DFT results

## Al$_7$Pd$_2$Y$_3$ (No. 166)
DFT-r2SCAN results
unit-cell edge length a: 5.485 angstrom
c lattice constant: 25.96 angstrom
ρ: 4.924 g/cc
avg. NN distance r$_{NN}$: 2.744 angstrom
shortest Pd nearest-neighbour distance: 2.568 angstrom
longest Pd–neighbour distance in the first coordination sphere: 2.623 angstrom

## C$_{50}$H$_{56}$F$_4$N$_4$S$_2$ (No. 2)
r2SCAN+D3(BJ) results
remark: doubtful
electron band mass: 1.88 m_e

## Al$_4$Co$_5$Mo$_2$Ni (No. 139)
r2SCAN+rVV10 results
E$_f$: -0.31 eV/atom

## C$_4$H$_6$Cl$_{10}$Si$_4$ (No. 2)
HSE06+D3 results
unit-cell edge length a: 6.323 angstrom
cell parameter along the b axis: 8.448 angstrom
c lattice constant: 9.179 angstrom
ρ: 1.817 g/cc
avg. NN distance r$_{NN}$: 1.615 angstrom
measured: a = 6.19, b = 8.397, c = 9.041 Å (single crystal, 293 K, single-crystal X-ray diffraction, on the paper's own axes)

## GePb$_3$Sn$_2$ (No. 156)
MACE-MPA-0 (machine-learned potential) results
frequency of the lowest Γ-point optical mode (negative values denote imaginary frequencies): 13.32 1/cm

## CuPbSc (No. 189)
DFT-r2SCAN results
electronic DOS in a window of about ±0.2 eV centered on the Fermi energy: 0.178 states/eV per atom

## Mn$_4$Nb$_5$Ru (No. 123), (001) in-plane biaxial strain of +1%
DFT-PBEsol results
remark: doubtful: the average over energy may be far from the value at the Fermi level itself, and can even change the other way
electronic DOS in a window of about ±0.2 eV centered on the Fermi energy: 0.535 states/eV per atom

## Ag$_4$SrZn (No. 187)
DFT-HSE06 results
frequency of the lowest Γ-point optical mode (negative values denote imaginary frequencies): 54.90 1/cm

## WAlSe4 (Pmmm)
DFT-HSE06 results
electronic DOS in a window of about ±0.4 eV centered on the Fermi energy: 0.367 states/eV per atom

## AgCo$_2$Ni (No. 123)
DFT-r2SCAN results
remark: doubtful
⟨v$_F$⟩: 2.785 10⁵ m/s

## CuGdSi (No. 129)
BEEF-vdW results
net magnetic moment μ: 2.40 μB/atom
measured: CuGdSi (AlB2 type, P6/mmm): saturation moment per atom 2.3 μB

## CoScTiZn (No. 99)
PBEsol+DMFT results
largest long-lived d-shell local moment in the paramagnetic state: 0.371 μ_B
max. d-shell μ$_{inst}$: 1.676 μ_B
quasiparticle mass renormalisation: 1.349

## Ta3Rh5 (Cmmm), -1.2% biaxial strain in the (010) plane
mBEEF results
electronic DOS in a window of about ±0.2 eV centered on the Fermi energy: 0.710 states/eV per atom

## H-type lanthanum disilicate (No. 2), uniaxial strain ∥ [010]: -0.75%
DFT-HSE06 results
calculated energy band gap: 6.86 eV

## Se$_8$Ta$_3$W (No. 187)
DFT-HSE06 results
calculated energy band gap: 0.00 eV

## BiCa$_2$HfO$_6$ (No. 146)
DFT-r2SCAN results
volume: 14.0 Å3/atom

## C$_7$H$_6$N$_4$Se (No. 2)
TASK results
remark: doubtful
direction-averaged hole mass m$_h$ (harmonic mean): 2.453 m_e

## C$_{12}$H$_4$N$_2$O$_2$ (No. 2)
r2SCAN+D3(BJ) results
E$_f$: 0.09 eV/atom

## MoSe$_4$Te$_4$W$_3$ (No. 6)
r2SCAN+D3(BJ) results
electronic DOS in a window of about ±0.4 eV centered on the Fermi energy: 0.242 states/eV per atom

## Pb$_4$S$_7$Sn$_3$ (No. 160)
DFT-r2SCAN results
unit-cell edge length a: 4.177 angstrom
c lattice constant: 71.61 angstrom
ρ: 6.490 g/cc
avg. NN distance r$_{NN}$: 2.942 angstrom

## AlPdTcTi (No. 216)
sX-LDA results
calculated energy band gap: 0.00 eV

## Cl$_6$PtS$_2$ (No. 2), at p = 2 GPa
DFT-PBEsol results
calculated energy band gap: 1.69 eV

## Ag$_2$Ga$_3$Zn$_3$ (No. 155)
DFT-r2SCAN results
E$_f$: 0.04 eV/atom

## AlGaN$_2$ (No. 8)
LAK results
electron band mass: 0.27 m_e